First-principles data

compound	symmetry	case	method	remark	result	experiment
PtS	P42/mmc	-	DFT (PBEsol)	-	volume 18 Å3/atom	volume 18.36 Å³/atom (diffraction)
cubic TiAl₃	-	[110], [001] shear strain component = +4.5%	HSEsol	without LO-TO splitting	ω_max(Γ) 378 1/cm	-
AsSeBr	R3m	-	DFT-LDA	-	calculated E_gap 0.9 eV	-
NiCuAl	Imma	on the lattice of TiCuAl	r2SCAN meta-GGA	-	lowest zone-center optical phonon frequency (negative if imaginary) -91.24 1/cm	-
ordered CuIn₀.₅Al₀.₅Se₂	I4̄	-	DFT (PBEsol)	-	volume 23 Å3/atom	-
ordered Mg₀.₅Zn₀.₅Se₀.₇₅Te₀.₂₅	Cm	-	DFT (PBEsol)	-	electron effective mass 0.12 m0	-
AuNO2F6	P2/m	-	HSE06+D3(BJ)	without LO-TO splitting	ω_max(Γ) 2516 1/cm	-
BeCdSe₂	Pmn2₁	-	HISS+SOC	-	electron effective mass 0.20 m0	-
Sb₂Se₂Te	R3m	uniaxial ε_[0001] = -3%, ε_⊥ = 0	DFT-LDA	-	E_strain 5.001 meV per atom; σ (uniaxial, tension positive) -2.100 GPa	-
W₂Mo₂Al₃Pt	Cmm2	-	OFR2	-	D(E) averaged from about 0.2 eV below to about 0.2 eV above E_F 0.614 states/eV per atom	-
Hf3AuAl3Si2	P-62m	-	r2SCAN meta-GGA	-	D(E) averaged from about 0.2 eV below to about 0.2 eV above E_F 0.489 states/eV per atom	-
AlB₄N₅	I4̄m2	(001) in-plane biaxial strain of -0.75%	r2SCAN meta-GGA	-	E_strain 1.786 meV per atom; average in-plane stress (tensile positive) -5.767 GPa	-